Simulation summary

RhIr2Mg3 (space group P4/mmm), on the lattice of RhNi2Mg3
functional: MACE-MPA-0 (machine-learned potential)
remark: without LO-TO splitting
highest phonon wavenumber at q = 0 (without LO–TO splitting): 333 cm^-1

Au2GeSe2Te (space group Imm2)
functional: r2SCAN
remark: without LO-TO splitting
highest phonon wavenumber at q = 0 (without LO–TO splitting): 252 cm^-1

γ-nitrogen (N), at 2 GPa
functional: CHGNet 0.3.0+D3(BJ) (machine-learned potential)
remark: without LO-TO splitting
highest phonon wavenumber at q = 0 (without LO–TO splitting): 2399 cm^-1
measured: N2 (Pa-3) at ambient pressure: highest zone-centre phonon = 2328 cm⁻¹ (Raman)

MgCsSbBr6 (space group P312, No. 149), at 1.5 GPa
functional: HISS
remark: without LO-TO splitting
highest phonon wavenumber at q = 0 (without LO–TO splitting): 264 cm^-1

InAl4P3As2 (space group R3m), at 1.5 GPa
functional: SevenNet-0 (machine-learned potential)
remark: without LO-TO splitting
highest phonon wavenumber at q = 0 (without LO–TO splitting): 415 cm^-1

Be2Sn2BiSb3 (space group C2)
functional: MACE-MPA-0 (machine-learned potential)
remark: without LO-TO splitting
highest phonon wavenumber at q = 0 (without LO–TO splitting): 458 cm^-1

Sn2PbTe3 (space group P-3m1, No. 164)
functional: PET-OMAD-S (machine-learned potential)
remark: without LO-TO splitting
highest phonon wavenumber at q = 0 (without LO–TO splitting): 129 cm^-1

MgSrCs2I2Br4 (space group I4/mmm, No. 139), on the lattice of Cs2CaMgI2Br4
functional: r2SCAN
remark: without LO-TO splitting
highest phonon wavenumber at q = 0 (without LO–TO splitting): 252 cm^-1